DFT results

compound	space group	system	functional	remark	result	experiment
CO2	Pnma	P = 1 GPa	HSE06+D3	-	largest C–ligand distance in the first coordination shell 1.162 Å; volume change -9.753 %	-
C6H6S6	P21/c	at 3 GPa	r2SCAN meta-GGA	doubtful	orientationally averaged effective hole mass (harmonic average) 3.555 m_e	-
calcium tin sulfide (CaSnS2)	P4/nmm	initial space group P21/m	rMS-RPBEl	-	average volume per atom 24.8 Å3/atom	-
CuO	R3m	+2.4% biaxial strain in the (0001) plane	r2SCAN meta-GGA	-	average volume per atom 11.4 Å3/atom	unstrained CuO (C2/c): volume = 10.13 Å³/atom (diffraction)
KAgRuCl6	P312	-	PBEsol+SOC	-	total magnetic moment per atom 0.22 Bohr magnetons per atom	-
AlYGeO5	Pbam	-	HSE06 hybrid DFT	-	computed energy band gap 5.91 eV	-
87R-SiC	R3m	+1.5% uniaxial deformation along [1-100]	GFN1-xTB (tight binding)	-	computed Eg^dir 2.971 eV	unstrained SiC (cubic, F-43m): smallest direct gap = 6.0 eV (300 K)
C9H5F3MoO3	P1	P = 8 GPa	r2SCAN+D3(BJ)	-	lattice parameter a 5.768 Å; b 5.869 Å; c-axis lattice parameter 6.296 Å; volumetric mass density 2.731 g/cm³; average nearest-neighbour interatomic distance 1.188 Å; minimum distance from H to its nearest neighbors 1.068 Å	C9H5F3MoO3 (P1): a = 6.453, b = 6.544, c = 6.785 Å (single crystal, 123 K, single-crystal X-ray diffraction, on the paper's own axes)
gallium vanadium oxide (GaVO4)	Cmcm	+1.5% uniaxial deformation along [100]	DD-RSH-CAM	-	computed Eg^dir 6.493 eV	-
barium zirconium palladium oxide (Ba2ZrPdO6)	Fm-3m	-	DFT (PBEsol)	doubtful	ε(0) 23.7	-
intermetallic Mo6RhPd	Pm-3	-	optB88-vdW	-	average volume per atom 15.5 Å3/atom	-
intermetallic Co4AgNiAl2	Cmmm	-	EAM (force field)	-	K0 112 GPa	-